Computed values

| Compound | Space group | Case | measured | Theory | Result |
|---|---|---|---|---|---|
| AgFHO | Cc | - | - | r2SCAN | largest atomic moment 0.29 μB; magnetisation 0.00 T; lead of parallel spins over the best other order -17 meV per magnetic atom |
| ReTa₄Te₂W | P4mm | - | - | r²SCAN+rVV10 | energy of formation -0.18 eV per atom |
| CsPa₂RbSe₆ | Fm3̄m | - | - | r2SCAN | electronic permittivity by r2SCAN 8.91 |
| BrIPb | Pnma | - | - | r²SCAN+rVV10 | density 7.00 g/cm³; energy above competing phases 6 meV/atom; cohesive energy 2.90 eV/atom |
| CsLu₃O₅ | Pmmm | - | - | r²SCAN+rVV10 | energy of formation -3.42 eV per atom |
| columbite O₂Ti | - | - | - | r²SCAN+U | net moment 0.00 μB per atom |
| Ca₁₂GaNi₆ | Im3̄ | - | - | r2SCAN | density 2.98 g/cm³; cohesive energy 2.99 eV/atom; states at Fermi level 0.49 per eV per atom |
| RbScSe₂ | R3̄m | - | - | HSEsol | net moment 0.00 μB per atom |
| F₆Li₄Zn | C2 | - | - | r2SCAN | density 3.38 g/cm³; energy above competing phases 23 meV/atom; cohesive energy 4.18 eV/atom |
| KO₆Os₂ | P6₃/mmc | - | - | PBE | net moment 0.00 μB per atom |
| tetragonal perovskite O₃RbTa | - | - | - | r2SCAN | density 7.86 g/cm³; energy above competing phases 21 meV/atom; cohesive energy 6.28 eV/atom |
| RbLiF2 | C2/c | - | volume 15.92 Å³/atom (diffraction) | r2SCAN | volume 15.6 Å³ per atom |
| AuK₂RbSi₄ | P4̄m2 | - | - | r²SCAN+rVV10 | calculated least direct gap 0.20 eV |
| Cu5Sn2S7 | C2 | - | - | r2SCAN | energy of formation -0.44 eV per atom |
| InO₅Ra₂Y | Ima2 | - | - | r2SCAN | volume 18.7 Å³ per atom |
| As₂Ba₂Th | R3̄m | - | - | r²SCAN+rVV10 | density 5.62 g/cm³; energy above competing phases 52 meV/atom; cohesive energy 4.67 eV/atom; states at Fermi level 0.55 per eV per atom |
| KFePdF6 | Pmma | - | - | r²SCAN+U | density 3.86 g/cm³; energy above competing phases 32 meV/atom |
| B₃BrNa₃O | I4/mmm | - | - | r²SCAN+rVV10 | energy of formation -0.96 eV per atom |
| Hg₂O | C2/c | - | - | r²SCAN+rVV10 | density 12.18 g/cm³; energy above competing phases 18 meV/atom; cohesive energy 1.73 eV/atom |
| PrZn3P3 | P63/mmc | - | volume 20.11 Å³/atom (diffraction) | PBE | volume 20.5 Å³ per atom |
| K3SbS4 | I-43m | temperature: 300 | - | PET-MAD, anharmonic (SCPH), static frequency at 300 K, on a structure that the potential relaxed and DFT didn't | static frequency of the lowest optical mode at Γ at 300 K by SCPH in a learned potential 59 cm⁻¹ |
| BCoMn | P6̄2m | - | - | PBE | largest atomic moment 2.57 μB; magnetisation 1.54 T; size of the spin polarisation at Fermi level 53 %; lead of parallel spins over the best other order 29 meV per magnetic atom |
| cubic perovskite RbSnBr3 | Pm-3m | - | - | HSE06 | calculated least direct gap 0.64 eV |
| Cl₃CrSV | C2/c | - | - | a study of an altermagnet's splitting in HSE06 (with r²SCAN+U+rVV10's k-mesh correction) | mean altermagnetic splitting in HSE06 0.093 eV |
| F₇GaLiMn | C2 | - | - | r²SCAN+U | volume 11.0 Å³ per atom |
| B₂NaO₆Ru | P2₁ | - | - | r2SCAN | energy above competing phases 43 meV/atom |
| BaGe2S5 | Cm | - | - | r²SCAN+rVV10 | energy of formation -0.97 eV per atom |
| Ag₃CuF₅ | P4/mbm | - | - | r2SCAN | density 6.55 g/cm³; cohesive energy 3.24 eV/atom |
| CrMoO₄ | P1 | - | - | r²SCAN+U | largest atomic moment 2.35 μB; magnetisation 0.73 T; size of the spin polarisation at Fermi level 100 %; lead of parallel spins over the best other order 17.3 meV per magnetic atom |
| MnO₂Rb | I4̄2d | - | - | r²SCAN+U | energy of formation -1.79 eV per atom |
| Hg3TeS2 | C2 | - | - | r²SCAN+rVV10 | energy of formation -0.19 eV per atom |
| Ba2Hg | P4/mmm | - | - | r2SCAN | density 5.76 g/cm³; energy above competing phases 29 meV/atom; cohesive energy 1.92 eV/atom; states at Fermi level 0.88 per eV per atom |